With PBEsol, we obtain for TaTi$_{2}$W$_{3}$ (Amm2) an electrical resistivity at 300 K of 23.0 micro-ohm cm.
With PET-MAD-S 1.6 (machine-learned potential), we obtain for Zr$_{2}$Cu$_{2}$GeSiP$_{2}$ (P$\bar{4}$m2) an elastic modulus C$_{44}$ of 84.05 GPa, a Poisson's ratio (Voigt–Reuss–Hill average) of 0.228, a polycrystalline P-wave velocity of 6.099 km s⁻¹, a polycrystalline transverse sound velocity of 3.620 km s⁻¹ and a Debye temperature from elastic constants of 478.9 K.
Calculations on Ti$_{3}$V$_{3}$C$_{5}$N (P4/mmm) with r2SCAN+D3(BJ) yield a calculated E$_{gap}$ of 0.00 eV.
With PBEsol+SOC, we obtain for TiNi$_{3}$In$_{2}$ (P4/mmm) a mean density of states in a window of roughly ±0.2 eV centred on E$_{F}$ of 0.388 states/eV per atom.
With HSE06, we obtain for TlNbOBr$_{4}$ (C2) a calculated E$_{gap}$ of 1.79 eV.
Calculations on Al3Rh2 (P-3m1) with PBEsol yield a mean atomic volume of 15.2 Å³/atom.
Calculations on NiCo$_{2}$Si$_{2}$ (P3m1) with PET-OMat-S (machine-learned potential) yield a G$_{Hill}$ of 71.42 GPa, a VRH-averaged elastic modulus E of 190.9 GPa, an elastic modulus C$_{11}$ of 312.1 GPa, an elastic modulus C$_{12}$ of 176.3 GPa, an elastic modulus C$_{13}$ of 104.1 GPa and an elastic modulus C$_{33}$ of 356.0 GPa.
Calculations on HfZr4Zn (P4/mmm) with PET-MAD-S 1.6 (machine-learned potential) yield a lowest zone-center optical phonon frequency (negative if imaginary) of 68.79 cm-1.
With r2SCAN, we obtain for BaYPt2 (P4/mmm) (on the lattice of CaYPt2) a mean density of states in a window of roughly ±0.2 eV centred on E$_{F}$ of 0.365 states/eV per atom, an average band velocity magnitude at E$_{F}$ of 6.854 10⁵ m/s, a direction-averaged Drude plasma frequency of 5.292 eV, an unscreened plasma energy in the basal plane of 5.807 eV, a c-axis unscreened plasma energy of 4.070 eV and an orientation-averaged ρλ product of 14.38 10⁻¹⁶ Ω m².
With r2SCAN, we obtain for RbKCaSnO$_{4}$ (P2/m) (+3% isotropic strain within the (001) plane) a half-trace of the in-plane stress tensor (compression negative) of 5.573 GPa.
With HISS, we obtain for Na$_{2}$SnGeI$_{6}$ (R3) a hole effective mass m$_{h}$* harmonically averaged over directions of 0.403 m₀, a G$_{Hill}$ of 3.68 GPa, a VRH-averaged elastic modulus E of 9.34 GPa, an elastic modulus C$_{11}$ of 11.45 GPa, an elastic modulus C$_{12}$ of 5.09 GPa and an elastic modulus C$_{13}$ of 4.59 GPa.
Calculations on PbZn$_{4}$Te$_{3}$Se$_{2}$ (C2/m) with r2SCAN (remark: without LO-TO splitting) yield a top zone-centre optical mode of 173 cm-1.
With HSE06, we obtain for Al$_{2}$GeS (I$\bar{4}$2d) an E$_{f}$ of -0.49 eV per atom.
Calculations on V5Ag (Cmmm) with r2SCAN+SOC yield a mean atomic volume of 13.9 Å³/atom.
With AM05, we obtain for MgCd$_{3}$Hg$_{2}$Te$_{6}$ (P3m1) (remark: doubtful: the gap is so narrow that the bands may be crossed or inverted) a calculated E$_{g}$^dir of 0.143 eV.
With r2SCAN, we obtain for LuNi$_{4}$In (F$\bar{4}$3m) a calculated E$_{gap}$ of 0.00 eV.
With GW (G0W0@PBEsol), we obtain for stannite Cu2CdSiTe4 (I-42m) (+1.5% biaxial strain in the (001) plane) a calculated E$_{g}$^dir of 0.783 eV.
With PET-OMat-S (machine-learned potential), we obtain for BaSrMg$_{4}$Cu$_{4}$ (Cmmm) an E$_{f}$ of -0.08 eV per atom.
With HSEsol, we obtain for MnAsSe$_{4}$ (P$\bar{1}$) a calculated E$_{gap}$ of 0.00 eV.
With SCAN+rVV10, we obtain for Hf$_{2}$SSe$_{2}$Te (P3m1) a mean density of states in a window of roughly ±0.2 eV centred on E$_{F}$ of 0.167 states/eV per atom.
With r2SCAN+rVV10, we obtain for NiAu$_{4}$Cu (P4/mmm) an E$_{f}$ of 0.02 eV per atom.
With r2SCAN, we obtain for TiCoGe (P-62m) (-3.6% uniaxial strain along [11-20], other dimensions held) (remark: without LO-TO splitting) a top zone-centre optical mode of 342 cm-1.
Calculations on B1 KF (-1.6% isotropic strain within the (111) plane) with PBEsol yield a mean atomic volume of 18.4 Å³/atom. Experiment gives unstrained KF (Fm-3m) a volume of 19.11 Å³/atom (diffraction).
With optB86b-vdW, we obtain for PdNiB$_{2}$ (Pmn2$_{1}$) an E$_{f}$ of -0.11 eV per atom.